MgLaInO4 (space group I4mm, no. 107) by DFT (LDA) (remark: doubtful: it includes the strain energy of another functional's geometry) -> enthalpy of formation -2.63 eV per atom
InAl3AsBi3 (space group Cm, no. 8) by DFT-r2SCAN -> enthalpy of formation -0.11 eV per atom
GaN (space group P6_3/mmc, no. 194) by PW91 -> enthalpy of formation 0.12 eV per atom; vs experiment: GaN (P63mc): formation enthalpy = -160 kJ/mol
NbV3O8 (space group Cmmm, no. 65) by DFT-PBEsol -> enthalpy of formation -2.51 eV per atom
HfZrC2 (space group Imma, no. 74) by LAK (remark: doubtful: it includes the strain energy of another functional's geometry) -> enthalpy of formation -1.00 eV per atom
FePtNi6 (space group Fm-3m) by PET-OMat-S (machine-learned potential) -> enthalpy of formation -0.07 eV per atom
NbWSSe3 (space group P3m1, no. 156) by optB86b-vdW (remark: doubtful: it includes the strain energy of another functional's geometry) -> enthalpy of formation -0.78 eV per atom
LiCoO2 (space group P6_3mc, no. 186) by revPBE (remark: doubtful: it includes the strain energy of another functional's geometry) -> enthalpy of formation -1.29 eV per atom; vs experiment: LiCoO2 (R-3m): formation enthalpy = -678.1 kJ/mol (powder, 298 K, high-temperature oxide melt drop solution calorimetry)
CuInS2 (space group P3m1, no. 156) by DFT-r2SCAN (remark: doubtful: it includes the strain energy of another functional's geometry) -> enthalpy of formation -0.57 eV per atom; vs experiment: CuInS2 (I-42d): formation enthalpy = -221.7 kJ/mol
MoCo (space group R-3m, no. 166) by RPBE (remark: not the ground state) -> enthalpy of formation 0.27 eV per atom
ScAlO3 (space group R3c, no. 161) by DFT-r2SCAN (remark: doubtful: it includes the strain energy of another functional's geometry) -> enthalpy of formation -3.58 eV per atom
TiZr3O8 (space group Pmm2, no. 25) by SevenNet-0 (machine-learned potential) -> enthalpy of formation -3.22 eV per atom
HfZr3S8 (space group P-43m, no. 215) by SevenNet-0+D3(BJ) (machine-learned potential) -> enthalpy of formation -1.55 eV per atom
TiHfCN (space group R3m, no. 160) by DFT-r2SCAN -> enthalpy of formation -1.57 eV per atom
Ti3Zn (space group Pm-3m, no. 221) by PW91 -> enthalpy of formation -0.11 eV per atom
Mn3Cu3GaO8 (space group C2/m, no. 12) by PBE+U -> enthalpy of formation -1.42 eV per atom